| Crystal | Space group | Case | Method | Remark | Result | expt. |
|---|---|---|---|---|---|---|
| rhombohedral CdPbSSe | R3m, no. 160 | - | PET-OMat-S+D3(BJ) (machine-learned potential) | - | elastic stiffness constant C11 49.10 GPa; elastic stiffness constant C12 37.02 GPa; elastic stiffness constant C13 30.63 GPa; elastic stiffness constant C33 63.60 GPa; elastic stiffness constant C44 -21.85 GPa | - |
| rhombohedral HfSiC2 | R3m, no. 160 | - | PBE | - | elastic stiffness constant C11 284.1 GPa; elastic stiffness constant C12 89.81 GPa; elastic stiffness constant C13 94.13 GPa; elastic stiffness constant C33 361.1 GPa; elastic stiffness constant C44 -2.77 GPa | - |
| cubic MgS | F-43m, no. 216 | - | CHGNet 0.3.0 (machine-learned potential) | - | elastic stiffness constant C11 43.09 GPa; elastic stiffness constant C12 49.28 GPa; elastic stiffness constant C44 3.74 GPa | - |
| rhombohedral Ge3Hf3N8 | R3, no. 146 | - | PET-OMAD-S (machine-learned potential) | - | elastic stiffness constant C11 194.5 GPa; elastic stiffness constant C12 105.2 GPa; elastic stiffness constant C13 121.7 GPa; elastic stiffness constant C33 276.3 GPa; elastic stiffness constant C44 39.16 GPa | - |
| tetragonal SrAl2TiO6 | P4/mmm, no. 123 | - | rigid-ion Morse (force field) | - | elastic stiffness constant C11 207.1 GPa; elastic stiffness constant C12 224.1 GPa; elastic stiffness constant C13 131.5 GPa; elastic stiffness constant C33 314.7 GPa; elastic stiffness constant C44 36.18 GPa | - |
| trigonal ScBP2 | P3m1, no. 156 | - | MACE-MPA-0 (machine-learned potential) | doubtful: it relaxed to a cell whose proportions differ from the given one's by over 8% | elastic stiffness constant C11 123.5 GPa; elastic stiffness constant C12 45.28 GPa; elastic stiffness constant C13 6.76 GPa; elastic stiffness constant C33 104.6 GPa; elastic stiffness constant C44 -241.9 GPa | - |
| tetragonal LaScSn | I4/mmm, no. 139 | - | PET-OMAD-S (machine-learned potential) | - | elastic stiffness constant C11 114.4 GPa; elastic stiffness constant C12 7.57 GPa; elastic stiffness constant C13 43.67 GPa; elastic stiffness constant C33 93.78 GPa; elastic stiffness constant C44 -0.44 GPa | - |
| trigonal PbSnCO | P3m1, no. 156 | - | rev-vdW-DF2 | doubtful: the cell is unstable against strain in DFT | elastic stiffness constant C11 136.9 GPa; elastic stiffness constant C12 50.96 GPa; elastic stiffness constant C13 46.65 GPa; elastic stiffness constant C33 90.43 GPa; elastic stiffness constant C44 -48.95 GPa | - |
| rhombohedral SbTaC2 | R3m, no. 160 | - | r2SCAN+rVV10 | doubtful: the cell is unstable against strain in DFT | elastic stiffness constant C11 227.3 GPa; elastic stiffness constant C12 85.81 GPa; elastic stiffness constant C13 4.40 GPa; elastic stiffness constant C33 33.33 GPa; elastic stiffness constant C44 -8.40 GPa | - |
| tetragonal ZrSi5N8 | I-4, no. 82 | - | PET-OMAD-S (machine-learned potential) | doubtful: the cell is unstable against strain in DFT | elastic stiffness constant C11 246.9 GPa; elastic stiffness constant C12 278.6 GPa; elastic stiffness constant C13 180.3 GPa; elastic stiffness constant C33 261.1 GPa; elastic stiffness constant C44 111.1 GPa | - |
| L12 Nb3Si | - | - | MACE-MPA-0 (machine-learned potential) | doubtful: the cell is unstable against strain in DFT | elastic stiffness constant C11 193.5 GPa; elastic stiffness constant C12 238.3 GPa; elastic stiffness constant C44 63.09 GPa | - |
| tetragonal HfPdGe | P4/nmm, no. 129 | - | PET-OMAD-S (machine-learned potential) | - | elastic stiffness constant C11 134.7 GPa; elastic stiffness constant C12 94.11 GPa; elastic stiffness constant C13 96.21 GPa; elastic stiffness constant C33 273.4 GPa; elastic stiffness constant C44 -22.77 GPa | - |
| cubic PtNiSi | F-43m, no. 216 | - | PET-OMat-S (machine-learned potential) | doubtful: the cell is unstable against strain in DFT | elastic stiffness constant C11 163.2 GPa; elastic stiffness constant C12 175.3 GPa; elastic stiffness constant C44 -35.01 GPa | - |
| trigonal Pt2MnSe3 | P-3m1, no. 164 | - | PET-OMat-S (machine-learned potential) | - | elastic stiffness constant C11 96.73 GPa; elastic stiffness constant C12 72.05 GPa; elastic stiffness constant C13 58.80 GPa; elastic stiffness constant C33 75.45 GPa; elastic stiffness constant C44 30.35 GPa | - |
| cubic TaGe | Fm-3m, no. 225 | - | SevenNet-0 (machine-learned potential) | - | elastic stiffness constant C11 371.7 GPa; elastic stiffness constant C12 52.37 GPa; elastic stiffness constant C44 -5.57 GPa | - |
| trigonal ZnPtSe2 | P-3m1, no. 164 | - | SevenNet-0 (machine-learned potential) | - | elastic stiffness constant C11 111.1 GPa; elastic stiffness constant C12 105.4 GPa; elastic stiffness constant C13 69.18 GPa; elastic stiffness constant C33 133.5 GPa; elastic stiffness constant C44 2.51 GPa; largest normal-mode wavenumber at the simulation cell's Brillouin-zone center 198.7 cm⁻¹ | - |
| rhombohedral AgSbSSe | R3m, no. 160 | - | MACE-MPA-0 (machine-learned potential) | - | elastic stiffness constant C11 43.80 GPa; elastic stiffness constant C12 49.28 GPa; elastic stiffness constant C13 13.89 GPa; elastic stiffness constant C33 29.64 GPa; elastic stiffness constant C44 1.55 GPa | - |
| rhombohedral BaPbH6 | R-3m, no. 166 | - | SevenNet-0 (machine-learned potential) | - | elastic stiffness constant C11 55.46 GPa; elastic stiffness constant C12 27.10 GPa; elastic stiffness constant C13 6.66 GPa; elastic stiffness constant C33 68.92 GPa; elastic stiffness constant C44 -1.60 GPa | - |
| Mn6FePd | Pm-3 | - | r²SCAN | not the ground state; doubtful | elastic stiffness constant C11 183.0 GPa; elastic stiffness constant C12 32.15 GPa; elastic stiffness constant C44 -26.58 GPa | - |
| tetragonal ZnSnO2 | P4mm, no. 99 | - | PBE+D3(BJ) | doubtful: the cell is unstable against strain in DFT | elastic stiffness constant C11 90.84 GPa; elastic stiffness constant C12 84.15 GPa; elastic stiffness constant C13 9.84 GPa; elastic stiffness constant C33 20.56 GPa; elastic stiffness constant C44 -5.15 GPa | - |
| tetragonal Cd2ZnTe3 | I-4m2, no. 119 | - | PW91 | - | elastic stiffness constant C11 58.09 GPa; elastic stiffness constant C12 17.70 GPa | - |
| rock-salt VN | - | lattice fixed to that of TiN | CHGNet 0.3.0 (machine-learned potential) | doubtful: the cell's symmetry or starting geometry may have kept it from a lower structure | elastic stiffness constant C11 140.0 GPa; elastic stiffness constant C12 144.1 GPa; elastic stiffness constant C44 5.15 GPa | VN (Fm-3m): C11 = 533 GPa (film, line-focus acoustic microscopy); VN (cubic, Fm-3m): C12 = 121 GPa (epitaxial single-crystal film on MgO(001), 1.2 um thick, SAW velocity directional variation), C44 = 138 GPa (epitaxial single-crystal film on MgO(001), 1.2 um thick, SAW velocity directional variation) |
| cubic PtTaRu2 | Fm-3m, no. 225 | lattice fixed to that of TiTaRu2 | PET-OMAD-S (machine-learned potential) | - | elastic stiffness constant C11 213.1 GPa; elastic stiffness constant C12 311.5 GPa; elastic stiffness constant C44 131.4 GPa | - |
| cubic TaSTe | F-43m, no. 216 | - | AM05 | doubtful: the cell is unstable against strain in DFT | elastic stiffness constant C11 37.17 GPa; elastic stiffness constant C12 53.28 GPa; elastic stiffness constant C44 -0.01 GPa | - |
| HfGeO4 | P-4m2 | - | PBE | doubtful: the cell is unstable against strain in DFT | elastic stiffness constant C11 238.8 GPa; elastic stiffness constant C12 259.6 GPa; elastic stiffness constant C13 72.84 GPa; elastic stiffness constant C33 179.1 GPa; elastic stiffness constant C44 -659.9 GPa | - |
| cubic Mg2TlAl | F-43m, no. 216 | - | PET-OMat-S (machine-learned potential) | - | elastic stiffness constant C11 28.18 GPa; elastic stiffness constant C12 42.94 GPa; elastic stiffness constant C44 14.53 GPa | - |
| TiSi2 | Fm-3m | - | PET-MAD-S 1.6 (machine-learned potential) | doubtful: the cell is unstable against strain in DFT | elastic stiffness constant C11 49.53 GPa; elastic stiffness constant C12 146.4 GPa; elastic stiffness constant C44 -106.7 GPa | - |
| rhombohedral PbHgS2 | R-3m, no. 166 | - | SevenNet-l3i5 (machine-learned potential) | - | elastic stiffness constant C11 74.93 GPa; elastic stiffness constant C12 73.12 GPa; elastic stiffness constant C13 54.95 GPa; elastic stiffness constant C33 93.06 GPa; elastic stiffness constant C44 -0.53 GPa | - |
| rhombohedral ScAlO3 | R-3c, no. 167 | - | MACE-MPA-0 (machine-learned potential) | doubtful: the cell is unstable against strain in DFT | elastic stiffness constant C11 177.5 GPa; elastic stiffness constant C12 391.9 GPa; elastic stiffness constant C13 87.88 GPa; elastic stiffness constant C33 287.6 GPa; elastic stiffness constant C44 82.78 GPa | - |
| AlHf2TaO8 | I-4 | - | MACE-MPA-0 (machine-learned potential) | - | elastic stiffness constant C11 388.4 GPa; elastic stiffness constant C12 189.7 GPa; elastic stiffness constant C13 103.2 GPa; elastic stiffness constant C33 314.7 GPa; elastic stiffness constant C44 -21.61 GPa | - |
| Fe4As | Pm-3m | - | LDA | doubtful: the cell is unstable against strain in DFT | elastic stiffness constant C11 313.5 GPa; elastic stiffness constant C12 36.25 GPa; elastic stiffness constant C44 -33.36 GPa | - |
| cubic Ni4Al3Pt | Im-3m, no. 229 | - | PET-OMat-S (machine-learned potential) | - | elastic stiffness constant C11 173.4 GPa; elastic stiffness constant C12 180.4 GPa; elastic stiffness constant C44 141.5 GPa | - |